Simulation summary

formula, symmetry, case, experiment, theory, result
Cs2CaF4, I4/mmm, -, -, r²SCAN+rVV10, volume 20.9 A^3/atom
Bi3AsSe3, P21/m, start: r²SCAN, -, G0W0 from r²SCAN, smallest direct quasiparticle gap from G0W0 on top of r2SCAN 0.91 eV; smallest vertical gap minus band gap by single-shot GW on r2SCAN orbitals 0.00 eV
ordered Sr0.75Ca0.25O, Pm-3m, -, -, PBE0, volume 16.4 A^3/atom
KPtIn3, I4mm, -, -, r²SCAN+rVV10, ΔEf -0.35 eV/atom
Ga2TeSe2, I4_1md, -, volume 28.26 Å³/atom (diffraction), HSE06+D3, volume 27.1 A^3/atom
MgBe2P2, P-3m1, -, -, r²SCAN+rVV10, magnetic moment 0.00 μ_B/atom
rock-salt CaS, Fm-3m, -, band gap 4.4 eV, hybrid DFT (HSE06), calculated band gap Eg 3.38 eV
MgGa2Te4, I-4, -, -, G0W0 from r²SCAN (with r²SCAN's spin-orbit coupling added), "calculated direct QP gap (G₀W₀+SOC) 2.50 eV; calculated direct QP gap minus fundamental QP gap (G_0W_0, SOC included) 0.18 eV"
D022-ScAl3, I4/mmm, (112) surface, -, r²SCAN+rVV10, surface energy per unit area 1.35 J/m^2
Pr2(CN2)3, C2/m, -, -, DFT (r2SCAN), shear modulus G 34 GPa; elastic modulus 91 GPa
Mg5Zn6, Cmmm, -, -, DFT (r2SCAN), volume 17.4 A^3/atom
Ag2Al2Te3S, C2, -, -, hybrid DFT (HSE06), calculated minimum direct band gap 2.16 eV; calculated electronic band gap Eg with SOC included 2.03 eV